| Crystal | Symmetry | System | Theory | Remark | Result | observed |
|---|---|---|---|---|---|---|
| rhombohedral V3MoO6 | R3, #146 | +1.6% (0001) biaxial strain | PET-OMat-S (machine-learned potential) | - | volume per atom 11.3 A^3/atom | - |
| trigonal In2AlP2As | P3m1, #156 | - | r²SCAN | doubtful | mean clamped-ion dielectric constant 9.306; direction-averaged n(0) 3.050 | - |
| orthorhombic Sr2BiTaO6 | Amm2, #38 | -2% (010) biaxial strain | LAK | - | calculated E_gap 1.76 eV | - |
| tetragonal Ga3Ge2 | P4/mbm, #127 | - | PET-OMat-S (machine-learned potential) | doubtful: it relaxed to a cell whose proportions differ from the given one's by over 8% | volume per atom 20.2 A^3/atom | - |
| Sr2ZrPbO6 | Amm2 | on the lattice of Sr2ZrTiO6 | r²SCAN | - | calculated E_gap 2.00 eV | - |
| orthorhombic Hf3ZrO8 | Pmm2, #25 | +2.25% (100) biaxial strain | WC | - | harmonic average of the effective mass of holes over crystal directions 1.196 m0 | - |
| tetragonal Nd2NiO4 | I4/mmm, #139 | under an applied pressure of 9 GPa | HSE06 | not the ground state | calculated E_gap 0.00 eV | - |
| orthorhombic ScInAlN3 | Imm2, #44 | +2.4% uniaxial deformation along [001], cell otherwise fixed | PBEsol | - | average nearest-neighbor distance 2.140 Å; smallest first-neighbour distance of scandium 2.155 Å; longest Sc bond length in the first coordination shell 2.335 Å | - |
| B2 RhAl | Pm-3m, #221 | - | r²SCAN | - | volume per atom 13.4 A^3/atom | - |
| VMoS5 | I4mm | - | PBE | - | electronic density of states near the Fermi level (within about 0.2 eV) 0.666 states/eV per atom | - |
| rhombohedral In3GaP2As2 | R3m, #160 | - | PBE | - | calculated E_gap 0.00 eV | - |
| cubic MnTe | Fm-3m, #225 | +1% (111) biaxial strain | HSE06 | not the ground state | largest single-site spin moment (m_max) 4.547 μ_B | unstrained MnTe (NiAs type, P63/mmc): ordered moment = 5 μB (for Mn) |
| orthorhombic Li3FeN2 | Ibam, #72 | under an applied pressure of 8 GPa | PBEsol | - | net magnetic moment μ 0.06 Bohr magnetons per atom | - |
| orthorhombic Zr2Sn3O10 | Cmmm, #65 | - | PBEsol | doubtful: it includes the strain energy of another functional's geometry | ΔHf -2.27 eV/atom | - |
| α-Zr | - | - | PBE | - | volume per atom 23.4 A^3/atom | volume = 23.28 Å³/atom (diffraction) |
| orthorhombic Ta2NbN3 | Pmc2_1, #26 | +1% (100) biaxial strain | PBE | - | longest N bond length in the first coordination shell 2.198 Å; lattice strain Δd/d0 of the (100) planes -0.433 % | - |